Computed values

formula  symmetry  case  lab value  theory  remark  result
YInAl2N4  I-4  +3% biaxial strain in the (001) plane  -  PET-OMAD-S+D3(BJ) (machine-learned potential)  -  lowest optical phonon at the zone centre (negative if imaginary) 157.3 cm⁻¹
MgYCuZn  #216  in the unit cell of MgScCuZn  -  vdW-DF3-opt1  -  density of states within about 0.2 eV of the Fermi level 0.463 states/eV per atom; mean Fermi velocity 5.299 10⁵ m/s
B2PSb  I-42d  on the lattice of B2PAs  -  HSE06  -  computed band gap 1.51 eV
NaGaSi  #194  -  -  HSE06  -  lattice constant a 4.111 Å; lattice constant c 9.404 Å; density 2.914 g/cm³; mean distance to the nearest neighbour 2.696 Å
Zn2CdHgS4  #111  -  -  PET-OMat-S (machine-learned potential)  -  formation energy -0.58 eV/atom
Zr4Co4ZnAg  #12  -  -  HISS  -  density of states within about 0.4 eV of the Fermi level 0.459 states/eV per atom
Nb5Al  #65  -  -  vdW-DF-cx  -  volume 17.4 Å³/atom
TaCuZn2  #123  -  -  PET-OMAD-S (machine-learned potential)  -  lowest optical phonon at the zone centre (negative if imaginary) 110.6 cm⁻¹
Ti3TaIn2  #123  under an applied pressure of 5 GPa  -  HSE06  -  computed band gap 0.00 eV
Lu2Si2O7  #227  -  Lu2Si2O7 (C2/m): optical gap 7.15 eV (10 K, exciton peak in synchrotron VUV luminescence excitation)  PBEsol  -  computed smallest direct gap 5.232 eV
CdRh2Al  #225  -  -  r2SCAN  -  volume 14.8 Å³/atom
InAl3N4  #156  -  -  WC  -  computed smallest direct gap 1.403 eV
GaBP2  #8  -  -  r2SCAN  -  mean distance from B to its 4 nearest neighbours 2.058 Å; mean distance from Ga to its 4 nearest neighbours 2.289 Å
Cs2SnH6  #225  -  -  HSE06  doubtful: it includes the strain energy of another functional's geometry  formation energy -0.05 eV/atom
Mg2TaPt3  #123  -  -  MACE-MPA-0 (machine-learned potential)  -  bulk modulus 150 GPa
AgAuIn2Te4  Fmm2  -  -  r2SCAN  -  hole mass (harmonic mean over directions) 0.579 m_e; highest zone-centre vibration of the computed cell 197.0 cm⁻¹; energy of mixing from AuInTe2 and AgInTe2 in the I-42m structure -4.831 meV/atom
BaBi2ZrO6  #148  -  -  LDA  -  computed smallest direct gap 2.490 eV
KMgCuS2  #13  [001]–[010] shear strain: +1.5%  -  r2SCAN  -  energy relative to the unstrained cell 0.275 meV/atom; shear stress 0.249 GPa
Ru2ZnAl3  #65  -  -  PET-OMAD-S (machine-learned potential)  -  formation energy -0.53 eV/atom
Al4CS4  Cmc21  -  -  PBEsol  -  volume 19.6 Å³/atom
Ca2HfZrGe2O10  #2  -  -  PBEsol  -  formation energy -2.81 eV/atom
ZrAuCd2  #123  -  -  HSE06  -  density of states within about 0.2 eV of the Fermi level 0.606 states/eV per atom; mean Fermi velocity 5.598 10⁵ m/s
high-pressure clinoenstatite (MgSiO3)  C2/c  -1.5% biaxial strain in the (001) plane  unstrained MgSiO3 (R-3): highest zone-centre phonon 802 cm⁻¹ (powder, 293 K, Raman spectroscopy)  PET-OMat-S (machine-learned potential)  without LO-TO splitting  highest zone-center phonon 1040 cm-1
CsRb5Au4I2  C2  -  -  r2SCAN  doubtful  hole mass (harmonic mean over directions) 3.015 m_e
Na2ZnSiTe4  #82  -  -  PBEsol  -  lowest optical phonon at the zone centre (negative if imaginary) 27.44 cm⁻¹; mean electronic relative permittivity 6.845; long-wavelength refractive index (mean over directions) 2.616
Co7Al2  #164  -  -  PBEsol  -  elastic Debye temperature 452.1 K
LiBaP  #129  -  -  r2SCAN  -  formation energy -1.11 eV/atom
MgScPt  #63  biaxially strained by -3% in the (001) plane  -  PET-OMat-S (machine-learned potential)  -  lowest optical phonon at the zone centre (negative if imaginary) 65.37 cm⁻¹
TaCr7  #139  -  -  r2SCAN-L  -  density of states within about 0.2 eV of the Fermi level 0.632 states/eV per atom
Mg2Al2Te4Se  P-3m1  -  -  HSE06+D3  -  computed band gap 1.58 eV
CsLiTeBr6  #149  -  -  LAK  doubtful: it includes the strain energy of another functional's geometry  formation energy -1.22 eV/atom
Ga3In2As4Sb  Cm  -  -  HSE06  -  computed smallest direct gap 0.627 eV; hole mass (harmonic mean over directions) 0.089 m_e